rhombohedral SrReF₆ (R3̄, rhombohedral) was studied in vdW-DF, where its magnetic moment equals 0.38 μ_B/atom.
Within PBEsol, tetragonal Pt₂Ni₉Ge (I4/mmm, tetragonal) (I4/mmm ordering, 56% unlike pairs) is found to have a formation enthalpy of -0.14 eV per atom.
trigonal HgS (P3m1, trigonal) was studied in PET-OMat-S (machine-learned potential), where its average volume per atom equals 27.0 Å^3/atom. Experiment gives HgS (F-43m) a volume of 25.05 Å³/atom (diffraction).
Within r2SCAN, monoclinic La₃Al₁₅Ti₅O₃₇ (Cc, monoclinic) (remark: doubtful: the cell isn't fully relaxed) is found to have a calculated direct band gap of 1.730 eV.
Within PBEsol, Hg8SeTe7 (Fmm2) is found to have an average volume per atom of 34.0 Å^3/atom.
trigonal Nb₃Co₂PtSi₃ (P3m1, trigonal) was studied in SevenNet-l3i5 (machine-learned potential), where its wavenumber of the lowest-lying optical phonon at the Brillouin zone centre (negative if imaginary) equals 67.83 cm^-1.
Within rVV10, In (I4/mmm) is found to have an average volume per atom of 28.3 Å^3/atom. Experimentally, it has a volume of 26.14 Å³/atom (diffraction).
cubic CaRhAs (P2₁3, cubic) (pressurized to 4 GPa) was studied in r2SCAN, where its average volume per atom equals 20.6 Å^3/atom.
C8H8ClNO6 (P-1) (at 2 GPa) was studied in LDA (remark: doubtful), where its directional harmonic mean hole mass ⟨1/m_h*⟩⁻¹ equals 5.359 m_e.
monoclinic Nb₂MoO₈ (C2/m, monoclinic) was studied in PET-OMAD-S (machine-learned potential), where its Hill shear modulus equals 56.98 GPa, its aggregate Young's modulus Y (VRH) equals 155.5 GPa, its Voigt-Reuss-Hill Poisson ratio ν_VRH equals 0.365, its isotropic aggregate V_P equals 7.722 km s⁻¹, its polycrystalline shear wave velocity equals 3.563 km s⁻¹ and its Debye temperature derived from elastic moduli equals 498.4 K.
AuCuBi2O2S2 (P-4m2) was studied in revTPSS, where its absorption edge at α = 10 μm⁻¹ equals 1.404 eV, its reflectivity R(λ = 589 nm) equals 34.77 %, its real refractive index (589 nm) equals 3.470, its imaginary refractive index (589 nm) equals 1.138, its real refractive index (193 nm) equals 2.010 and its imaginary refractive index (193 nm) equals 2.429.
Within r2SCAN, HfWCN (P3m1) is found to have a formation enthalpy of -0.47 eV per atom.